| crystal | space group | method | remark | result | experimental value |
|---|---|---|---|---|---|
| CsSnBi | Imm2, orthorhombic | HSE06 | - | computed minimum vertical gap between the valence and conduction bands 1.01 eV | - |
| Pr5Pt3Au | P63/mcm, hexagonal | r2SCAN | - | average volume per atom 26 Å^3/atom | - |
| Ag3F14 | I4/m, tetragonal | PBE | - | maximum on-site magnetic moment 0.10 μB; saturation magnetization 0.04 T; modulus of the electron spin polarization P(E_F) 97 %; energy of the lowest non-ferromagnetic order relative to the ferromagnetic state 12 meV per magnetic atom | - |
| Ni2BeSi | P21, monoclinic | PBE | - | crystal density 6.23 g/cm³; energy relative to the most stable decomposition products -42 meV per atom; cohesive energy E_c 4.98 eV per atom; density of states at the Fermi level 0.27 per eV per atom | - |
| BeZrN2 | P3m1, trigonal | r2SCAN | - | crystal density 5.00 g/cm³; cohesive energy E_c 6.14 eV per atom | - |
| PbLuO2F | P21/c, monoclinic | r2SCAN+rVV10 | - | total magnetic moment per atom 0.0 μ_B/atom | - |
| Ta2WSe | P4/nmm, tetragonal | r2SCAN+rVV10 | - | total magnetic moment per atom 0.0 μ_B/atom | - |
| Ta2VGe6 | C222, orthorhombic | r2SCAN | - | maximum on-site magnetic moment 0.85 μB; saturation magnetization 0.00 T; modulus of the electron spin polarization P(E_F) 0.0 %; energy of the lowest non-ferromagnetic order relative to the ferromagnetic state -15 meV per magnetic atom | - |
| orthorhombic La2CoO4 | Cmce, orthorhombic | r2SCAN+U+rVV10 | - | average volume per atom 14 Å^3/atom | volume 13.50 Å³/atom (diffraction) |
| TiV2S3 | P63/mmc, hexagonal | PBE | - | bulk modulus B 125 GPa | - |
| NbCoSn | F-43m, cubic | PBE | - | enthalpy of formation -0.3 eV per atom | - |
| Ru2VGa | Fm-3m, cubic | r2SCAN | - | average volume per atom 13 Å^3/atom | - |
| CuCo3S4 | I-42m, tetragonal | r2SCAN | - | crystal density 4.41 g/cm³; cohesive energy E_c 4.19 eV per atom; density of states at the Fermi level 0.426 per eV per atom | - |
| K2NiS2 | I4/mmm, tetragonal | r2SCAN+rVV10 | - | average volume per atom 30 Å^3/atom | - |
| MgOsB | Fddd, orthorhombic | PBE | - | crystal density 9.27 g/cm³; energy relative to the most stable decomposition products 17 meV per atom; cohesive energy E_c 5.53 eV per atom; density of states at the Fermi level 0.26 per eV per atom | - |
| delafossite silver cobalt oxide | R-3m, rhombohedral | PBE | - | computed E_g 0.3 eV | - |
| ordered MgTe0.75S0.25 | I-42m, tetragonal | HSEsol | - | total magnetic moment per atom 0.0 μ_B/atom | - |
| SrLaMgRuO6 | P21/m, monoclinic | r2SCAN | - | total magnetic moment per atom 0.0 μ_B/atom | - |
| MnFeO2(OH)2 | Fdd2, orthorhombic | r2SCAN+U | - | total magnetic moment per atom 0.0 μ_B/atom | - |
| KB2H7 | Pbca | r2SCAN | - | high-frequency dielectric constant ε_∞ (r2SCAN) 2.28 | - |
| CdCl2-type cobalt chloride | - | r2SCAN+rVV10 | - | crystal density 3.51 g/cm³; energy relative to the most stable decomposition products -230 meV per atom; cohesive energy E_c 3.61 eV per atom | density 3.36 g/cm³ (hexagonal, 298 K), cohesive energy 3.47 eV per atom |
| Rb2VCl6 | I4/mmm, tetragonal | r2SCAN+U | the magnetic order is undecided | maximum on-site magnetic moment 0.97 μB; saturation magnetization 0.05 T; energy of the lowest non-ferromagnetic order relative to the ferromagnetic state 0.0 meV per magnetic atom | - |
| K4Au5Bi | C2/m, monoclinic | r2SCAN | - | average volume per atom 29 Å^3/atom | - |
| Nd2NiRuO6 | P21/c | r2SCAN | - | enthalpy of formation -2.5 eV per atom | - |